formula & symmetry & system & theory & result & measured \\
\hline
In$_3$AlN$_4$ & Pm, no. 6 & (100) biaxial strain, ε = -0.75% & optB88-vdW & calculated smallest direct gap 0.401 eV & - \\
lanthanum scandate (LaScO$_3$) & P3m1, no. 156 & - & GGA-PBE & calculated smallest direct gap 3.822 eV & LaScO3 (Pnma): band gap 6.0 eV (onset of optical conductivity) \\
Ge$_4$SSe$_3$ & Pm, no. 6 & under uniaxial strain of +1.2% in the [100] direction & DFT-LDA & calculated band gap 0.51 eV & GeS0.25Se0.75 (alloy, Pnma): band gap 1.27 eV (nanostructure, diffuse reflectance) \\
alpha-lithium nitride & - & - & GW (G₀W₀@PBE) & calculated smallest direct gap 2.050 eV & - \\
vanadium monoselenide (VSe) & Cmcm, no. 63 & (001) biaxial strain, ε = +2% & GGA-PBEsol & longest distance from Se to its first shell of neighbours 2.584 Å; strain normal to the (001) plane -2.247 % & - \\
NiBrI & R3m, no. 160 & (0001) biaxial strain, ε = +3% & PBE+D3(BJ) & volume 26.2 Å³ per atom & - \\
SiCO$_4$ & C222$_1$, no. 20 & under uniaxial strain of -1.2% in the [001] direction & MACE-MPA-0 (machine-learned potential) & energy relative to the unstrained cell 0.411 meV/atom; uniaxial stress, positive in tension -1.032 GPa & - \\
monoclinic indium germanate & - & - & revPBE & calculated smallest direct gap 1.410 eV & band gap 4.43 eV \\
Ru2B3 & P63/mmc & -1% biaxial strain in the (0001) plane & PET-MAD-S 1.6 (machine-learned potential) & energy relative to the unstrained cell 3.516 meV/atom; mean in-plane stress, positive in tension -6.040 GPa & - \\
In2GaAlS6 & P-6m2 & at 2 GPa & HSE06@PBE & calculated smallest direct gap 1.440 eV & - \\
Ni$_2$InSb & P2$_1$, no. 4 & at p = 8 GPa & DFT-LDA & density of states within about 0.2 eV of the Fermi level 0.416 states/eV per atom & - \\
Sc$_2$InAl$_2$N$_5$ & Immm, no. 71 & under uniaxial strain of +3% in the [100] direction & GGA-PBEsol & mean electron effective mass 0.66 electron masses & - \\
Ti$_2$IrCu & P4/mmm, no. 123 & - & MACE-MPA-0 (machine-learned potential) & formation energy -0.46 eV per atom & - \\
SrTiO3 & Amm2 & - & GGA-PBE & volume 12.3 Å³ per atom & SrTiO3 (Pm-3m): volume 11.91 Å³/atom (diffraction) \\
TiHfSi4 & F222 & - & r²SCAN & density of states within about 0.2 eV of the Fermi level 0.321 states/eV per atom & - \\
MgCd2Te3 & P3m1 & - & GLLB-SC & calculated smallest direct gap 1.982 eV & - \\